Computed values

Cu2InAlO4 [C2/m] was studied in PET-OMAD-S (machine-learned potential), where its bulk elastic modulus equals 152 GPa.

Within DFT (PBEsol), NiAs-type MgO is found to have a wavenumber of the lowest-lying optical phonon at the Brillouin zone centre (negative if imaginary) of 181.4 cm⁻¹, an average κL at room temperature of 32.18 W/m-K, a phonon thermal conductivity κph in the plane normal to c at room temperature of 28.57 W/m-K, a lattice thermal conductivity parallel to c (300 K) of 39.41 W/m-K and a mean phonon thermal conductivity κph at room temperature, excluding phonon-isotope scattering of 34.69 W/m-K. In experiments on MgO (Fm-3m), the thermal conductivity is 53 W/(m K) (300 K, time-domain thermoreflectance), the thermal conductivity is 60 W/(m K) (295 K) and the thermal conductivity is 40 W/(m K) (ceramic, 293 K, dense).

Within SCAN+rVV10, hexagonal AlTaTiC [P-6m2, No. 187] is found to have a DOS near EF (about ±0.2 eV) of 0.334 states/eV per atom.

tetragonal AlInLi₂Se₄ [I-42m, No. 121] was studied in r2SCAN+D3(BJ)-ATM, where its mean atomic volume equals 24.0 Å^3/atom.

Mg2Cd2ZnTe5 [R3m] was studied in r2SCAN meta-GGA, where its mean atomic volume equals 33.3 Å^3/atom.

monoclinic Zn₅S₄Se [Cm, No. 8] was studied in DFT (PBEsol) (remark: without LO-TO splitting), where its ω_max(Γ) equals 332 cm⁻¹.

Within r2SCAN meta-GGA, cubic ZnAuZrMg [F-43m, No. 216] is found to have a unit cell dimension a of 6.616 Å, a mass per unit volume of 8.667 g/cm3 and a mean distance to the closest neighbouring atom of 2.865 Å.

wurtz-stannite CdAg₂SiS₄ was studied in r2SCAN meta-GGA, where its mean atomic volume equals 22.2 Å^3/atom.